DFT results

Experiment gives SiO2 (C2/c) a volume of 12.67 Å³/atom (298 K, diffraction). DFT (PBEsol) gives moganite (SiO2) in No. 15 a mean atomic volume of 13.0 Å^3/atom.